| formula | symmetry | case | functional | remark | highest Γ-point phonon frequency [cm-1] | expt. |
|---|---|---|---|---|---|---|
| HgSnSe | P3m1, #156 | - | PBEsol | without LO-TO splitting | 134 | - |
| In2Si2O7 (indium disilicate) | P2_1/c, #14 | - | PBEsol | without LO-TO splitting | 1170 | In2Si2O7 (C2/m): highest zone-centre phonon 1175 cm⁻¹ (infrared spectroscopy) |
| RbLiCdTe2 | I-4m2, #119 | - | PBEsol | without LO-TO splitting | 278 | - |
| Sn3TeSe5 | R3 | +0.75% biaxial strain in the (0001) plane | rVV10 | without LO-TO splitting | 205 | - |
| Mg3Mn2HgSe6 | P3m1 | on the lattice of Mg3Mn2HgS6 | PBEsol | without LO-TO splitting | 349 | - |
| alpha′-Ag3In | Pm-3m | +1% uniaxial strain along [111] | WC | doubtful: the k-mesh, or the interpolation on it, may be too coarse; without LO-TO splitting | 165 | - |
| TiW2Ir | P4_2/mmc, #131 | - | PET-OMat-S (machine-learned potential) | without LO-TO splitting | 370 | - |
| VTiS3Se | P3m1, #156 | - | rVV10 | without LO-TO splitting | 379 | - |
| Mo2N | P63/mmc | - | HSE06 | without LO-TO splitting | 600 | - |
| HfSiGe2O8 | Cmm2 | - | PET-MAD-S 1.6 (machine-learned potential) | without LO-TO splitting | 884 | - |
| Al4N3P | P-43m | at 8 GPa | r2SCAN | without LO-TO splitting | 620 | - |
| K2FBr | R-3m, #166 | - | r2SCAN | without LO-TO splitting | 181 | - |